crystal & space group & case & functional & remark & result & experiment \\
\hline
CsCl-type ScAg & - & - & LDA & - & lattice parameter a 3.339 Å & a = 3.412 Å (experimental lattice constant quoted from earlier work) \\
scheelite-type europium(II) tungstate & - & - & r2SCAN0 & - & theoretical band-gap energy 3.14 eV & - \\
wolframite InTaO4 & P2/c & - & revPBE+D3 & - & single-crystal elastic constant C33 284 GPa; single-crystal elastic constant C44 73.4 GPa; single-crystal elastic constant C66 67.1 GPa & - \\
Pb2VO2(SeO3)2Cl & P21 & - & RPBE & it relaxed far from the starting structure & theoretical band-gap energy 1.61 eV & Pb2VO2(SeO3)2Cl (monoclinic): band gap = 2.41 eV \\
perovskite potassium copper fluoride & I4/mcm & - & BLYP & - & heat of formation -2.21 eV atom⁻¹ & - \\
α-germanium telluride & - & - & PBE+D3 & D3 may have made this false & lattice parameter a 4.218 Å; unit-cell edge length c 11.060 Å & a = 4.164, c = 10.69 Å (rhombohedral, 298 K, hexagonal axes) \\
BaHgS2 & Pmc21 & - & PBE0 & - & volume per atom 28.4 Å³/atom & volume = 27.86 Å³/atom (296 K, diffraction) \\
CoP3 & Im-3 & - & PBE0 & - & theoretical minimum direct band gap 1.09 eV & - \\
geikielite (magnesium titanate) & - & - & r2SCAN & - & bulk elastic modulus 181 GPa & bulk modulus = 161 GPa (single crystal, high-pressure single-crystal X-ray diffraction) \\
dhcp La & P63/mmc & - & vdW-DF3-opt2 & - & isotropic modulus of rigidity 17.8 GPa; Young's modulus of a randomly oriented polycrystal 44.0 GPa; polycrystalline Poisson's ratio ν 0.233; single-crystal elastic constant C11 53.6 GPa; single-crystal elastic constant C12 19.4 GPa; single-crystal elastic constant C13 10.6 GPa & shear modulus = 15 GPa (α, hexagonal), Young's modulus = 38 GPa (dhcp), Poisson's ratio = 0.288 (derived from other measured elastic data) \\
zinc-blende copper(I) bromide & - & using the r²SCAN-relaxed structure & r2SCAN with independent particles and G0W0's gap & - & electronic dielectric constant 4.68 & electronic permittivity = 4.08 (zincblende) \\
Heusler LiPd2Ge & - & - & vdW-DF3-opt2 & - & volume per atom 13.7 Å³/atom & - \\
zircon-type lutetium phosphate & I41/amd & - & revPBE & - & bulk elastic modulus 127 GPa & bulk modulus = 169.3 GPa (Hill average of elastic constants measured by Brillouin scattering) \\
CdI2-type vanadium(II) chloride & P-3m1 & - & RPBE & it relaxed far from the starting structure & volume per atom 27.8 Å³/atom & - \\
CeNi2Al3 & P6/mmm & - & HSE06 & - & spin moment at the Ce site 0.97 μB & - \\
parawollastonite-type cadmium metasilicate & - & - & B3LYP & - & lattice parameter a 7.036 Å; lattice constant b 7.342 Å; unit-cell edge length c 15.332 Å; β 95.06 degrees & a = 6.946, b = 7.256, c = 15.07 Å (on the paper's own axes) \\
monoclinic lithium metaborate & - & - & HSEsol & - & theoretical minimum direct band gap 7.37 eV & optical gap = 7.56 eV (vacuum-UV transmission cutoff) \\
spinel manganese ferrite & Fd-3m & after r2SCAN+U structural relaxation & CAM-B3LYP & - & theoretical band-gap energy 4.43 eV & MnFe2O4 (Fd-3m): band gap = 1.5 eV (nanostructure, 6 nm, diffuse reflectance) \\
sodium hydride (NaH) & Fm-3m & - & PBE & - & lattice parameter a 4.834 Å & a = 4.872 Å (rocksalt) \\
antiferroelectric orthorhombic sodium niobate & Pbcm & - & r2SCANh & - & theoretical minimum direct band gap 3.74 eV & smallest direct gap = 4.45 eV (295 K, spectroscopic ellipsometry) \\
β-germanium nitride & - & - & revTPSS & - & heat of formation -0.04 eV atom⁻¹ & Ge3N4 (phase not stated): formation enthalpy = -63 kJ/mol, or -0.0933 eV/atom \\
orthorhombic barium orthosilicate & - & - & r2SCAN & - & volume per atom 16.0 Å³/atom & volume = 15.84 Å³/atom (diffraction) \\
NaSc(SeO3)2 & Pnma & - & PBEsol & - & lattice parameter a 12.701 Å; lattice constant b 5.508 Å; unit-cell edge length c 8.165 Å & a = 12.807, b = 5.465, c = 8.141 Å (298 K, diffraction, on the paper's own axes) \\
Bi12SiO20 & I23 & - & LAK & - & bulk elastic modulus 60 GPa & bulk modulus = 63 GPa (powder, synchrotron X-ray diffraction under pressure) \\
niobium iron antimonide half-Heusler & - & - & HSE06+D3 & - & lattice parameter a 5.803 Å & a = 5.95 Å (half-Heusler) \\
Co3Al2Si3O12 & Ia-3d & - & B3LYP & - & single-crystal elastic constant C33 275 GPa; single-crystal elastic constant C44 77.8 GPa; single-crystal elastic constant C66 77.8 GPa & - \\
monoclinic HfO2 & P21/c & - & rVV10 & - & volume per atom 11.9 Å³/atom & volume = 11.53 Å³/atom (diffraction) \\
antifluorite K2Se & Fm-3m & on the r2SCAN+rVV10 structure & TASK & - & theoretical minimum direct band gap 4.91 eV & - \\
gold(I) iodide (AuI) & P42/ncm & - & revPBE & it relaxed far from the starting structure & heat of formation -0.15 eV atom⁻¹ & formation enthalpy = 0 eV/atom (powder, 298.15 K, evaluated thermochemical table) \\
tetragonal magnesium fluoride & - & - & RPBE & - & volume per atom 11.9 Å³/atom & volume = 10.88 Å³/atom (diffraction) \\
lead hafnate (PbHfO3) & Pbam & - & HSE06+D3 & - & lattice parameter a 5.809 Å; lattice constant b 11.663 Å; unit-cell edge length c 8.121 Å & a = 5.856, b = 11.729, c = 8.212 Å (100 K, diffraction, on the paper's own axes) \\
PbB4O7 & Pmn21 & - & PBE+D3 & - & heat of formation -2.28 eV atom⁻¹ & formation enthalpy = -2.468 eV/atom (298 K) \\